DFT results

Crystal, Symmetry, Theory, Incompressibility [GPa], observed
Pt5CoSi2Ge, Pm, MACE-MPA-0 (machine-learned potential), 188, -
CuAu-ordered GaAs0.5Sb0.5, -, r2SCAN+D3(BJ), 64, -
rock-salt SnSe, -, DFT (PBEsol), 56, SnSe (Pnma): bulk modulus = 31 GPa (isothermal)
WMoSe2Te2, P-6m2, rev-vdW-DF2, 46, -
cubic perovskite KCaF3, -, DFT-LDA, 63, -
CaZnO2, R-3m, rigid-ion Morse (force field), 142, -
LiSb, P4/mmm, PET-OMAD-S (machine-learned potential), 40, -
BaCd2Sb2, P-3m1, PET-MAD-S 1.6 (machine-learned potential), 39, -
TaNbVN3, Pm, MACE-MPA-0 (machine-learned potential), 322, -
Li2MnTa3O8, R3m, MACE-MPA-0 (machine-learned potential), 92, -
Hg3Zn2S3Se2, Cm, PET-OMat-S (machine-learned potential), 52, -
PtNi3SiGe3, Pm, MACE-MPA-0 (machine-learned potential), 132, -